Computed values

| Formula | Space group | Case | measured | Theory | Result |
|---|---|---|---|---|---|
| TaNbMoWSe$_8$ | Pmm2, #25 | - | - | optB88-vdW | density of states within about 0.4 eV of the Fermi energy 0.384 states/eV per atom; frequency of the highest optical mode at Γ in the computed cell 311.4 cm⁻¹; formation energy referenced to the Pmm2 phases of TaNbW$_2$Se$_8$ and TaNbMo$_2$Se$_8$ -2.332 meV per atom |
| PbGe$_3$Te$_4$ | Cm, #8 | - | - | DFT (PBEsol) | computed max. energy gap near E$_F$ 0.549 eV; computed energy separation between the highest filled and lowest empty states 0.549 eV |
| Cs3Rb5O4 | Cm | - | - | hybrid DFT (HSE06) | computed band gap E$_g$ 1.44 eV |
| Nb$_4$AsP$_3$ | C2, #5 | - | - | SevenNet-l3i5 (machine-learned potential) | modulus of rigidity (Hill average) 96.67 GPa; Young's modulus (Voigt–Reuss–Hill average) 247.5 GPa; frequency of the highest optical mode at Γ in the computed cell 366.4 cm⁻¹; formation energy referenced to the I41md phases of NbP and NbAs -1.451 meV per atom |
| Ir$_2$NbVO$_8$ | Pmmm, #47 | F-on-O substitution (F$_\text{O}$) (next to 1 Ir and 2 Nb), 1/16 substitution | - | DFT (PBEsol) | unit cell dimension a 3.081 Å; b-axis lattice constant 6.398 Å; c-axis lattice parameter 6.545 Å; mean dopant–neighbour distance over the 3 closest atoms 2.132 Å; relative change in volume per atom 0.827 % |
| (11$\bar{2}$0)-oriented GaAl$_4$Sb$_5$ surface | R3m, #160 | thickness t = 4.4 Å | - | DFT-LDA | E$_{vac}$ − E$_{VBM}$ 5.13 eV |
| (11$\bar{2}$0)-oriented CaMgTe$_2$ surface | P3m1, #156 | thickness t = 9.5 Å | - | LAK | EA 2.64 eV |
| LiBiO$_3$ | R$\bar{3}$c, #167 | - | LiBiO3 (Pccn): optical gap = 1.7 eV (diffuse reflectance) | mBJ | computed band gap E$_g$ 1.53 eV |
| (100)-oriented rutile TiO$_2$ surface | - | thickness t = 9.2 Å | TiO2 (P42/mnm): ionisation energy = 7.36 eV (single crystal, (001) face, photoelectron spectroscopy) | WC | E$_{vac}$ − E$_{VBM}$ 7.66 eV |
| hexagonal Na$_3$Sb | P6$_3$/mmc, #194 | Sr-on-Na substitution (Sr$_\text{Na}$) (11-fold site), 1/18 substitution | - | DFT (PBEsol) | substitution energy -0.04 eV |
| Al$_5$PAs$_3$Sb | R3m, #160 | - | - | DFT (PBE) | hole eff. mass (directional harmonic avg.) 0.289 m_0 |
| (111)-oriented fcc Co surface | - | thickness t = 10.0 Å | - | DFT-LDA | net magnetization 1.64 Bohr magnetons per atom |